First-principles data

crystal & symmetry & measured & method & atomic volume [Å³/atom] \\
\hline
LiOH·H2O & Cm & LiH3O2 (C2/m): volume = 7.59 Å³/atom (diffraction) & r2SCAN+rVV10 & 7 \\
tetragonal intermetallic PdGa5 & I4/mcm, No. 140 & volume = 17.33 Å³/atom (diffraction) & r²SCAN & 17 \\
orthorhombic CsYMgTe3 (cesium yttrium magnesium telluride) & Cmcm, No. 63 & - & r2SCAN+rVV10 & 37 \\
tetragonal YFe2H6 (yttrium iron hydride) & P4/nmm, No. 129 & - & r²SCAN & 8 \\
cubic Sm3InC (samarium indium carbide) & Pm-3m, No. 221 & - & r²SCAN & 26 \\
MoP2O7 & P21 & MoP2O7 (Pa-3): volume = 12.53 Å³/atom (diffraction) & r²SCAN & 14 \\
monoclinic Li3Ni2In3O8 (lithium nickel indium oxide) & C2, No. 5 & - & r2SCAN+U & 10 \\
rhombohedral Ag3Au5S4 (silver gold sulfide) & R-3m, No. 166 & - & GGA-PBEsol & 24 \\
rhombohedral Cs6TlTe2 (cesium thallium telluride) & R-3m, No. 166 & - & GGA-PBE & 62 \\
hexagonal MgNiP (magnesium nickel phosphide) & P-6m2, No. 187 & - & r²SCAN & 15 \\
tetragonal HoBi2O4Br & P4/mmm, No. 123 & volume = 17.10 Å³/atom (diffraction) & GGA-PBE & 18 \\
Eu2CuAlSn2 & P3m1 & - & r2SCAN+rVV10 & 24 \\